Calculated properties

monoclinic C3BrN [No. 11], at 3 GPa; HSE06+D3; volume: 16.3 Å³ per atom
hexagonal ZnBaOS [No. 186]; PBEsol+U; volume: 20.9 Å³ per atom [expt.: ZnBaOS (Cmcm): volume 19.47 Å³/atom (240 K, diffraction)]
LaAlSeS [Pm]; PBEsol; volume: 22.2 Å³ per atom
Cd2HgSeTeS [C2]; r2SCAN+D3(BJ); volume: 29.2 Å³ per atom
cubic Cu4AgTi [No. 216]; r2SCAN; volume: 13.2 Å³ per atom
trigonal GeSiCSn [No. 156]; MS-B86bl; volume: 18.7 Å³ per atom
tetragonal CuAuSrGe2 [No. 119], +0.75% biaxial strain in the (001) plane; LDA; volume: 19.1 Å³ per atom
orthorhombic Cu3HfSe2S2 [No. 35]; PBEsol; volume: 21.1 Å³ per atom
tetragonal AgKPo [No. 129]; rSCAN; volume: 32.9 Å³ per atom
trigonal Cu2Cd2Ca3As4 [No. 164]; GAM; volume: 23.3 Å³ per atom
cubic SnFeMnTa [No. 216]; r2SCAN; volume: 14.1 Å³ per atom
MgTiRuIr [Imm2]; r2SCAN; volume: 14.5 Å³ per atom
hexagonal PtTe [No. 194]; LDA; volume: 20.9 Å³ per atom [expt.: volume 19.93 Å³/atom (diffraction)]
monoclinic Al2Cu2SeSTe2 [No. 5]; HISS; volume: 23.6 Å³ per atom
TiAl3-type Pt3Ta; rSCAN; volume: 15.6 Å³ per atom [expt.: Pt3Ta (Pmmn): volume 15.39 Å³/atom (diffraction)]
monoclinic CuGe2P3 [No. 8]; r2SCAN+D3(BJ); volume: 18.8 Å³ per atom
tetragonal ordered Mg0.5Zn0.5O [No. 123]; PBEsol; volume: 9.5 Å³ per atom
hexagonal LuFrO2 [No. 194]; LDA; volume: 17.5 Å³ per atom
monoclinic Rb4H2O2BrCl [No. 6]; r2SCAN; volume: 25.3 Å³ per atom
Al2STe2 [Imm2]; LDA; volume: 27.3 Å³ per atom
orthorhombic NiGe [Pnma]; MACE-MPA-0 (machine-learned potential); volume: 13.7 Å³ per atom [expt.: volume 13.40 Å³/atom (diffraction)]
orthorhombic MoTa2 [No. 69]; optB86b-vdW; volume: 17.1 Å³ per atom
rhombohedral Cd4SSeTe2 [No. 160], +0.5% biaxial strain in the (0001) plane; HSE06; volume: 31.3 Å³ per atom
tetragonal AgLuYO2 [No. 107]; PBEsol; volume: 17.1 Å³ per atom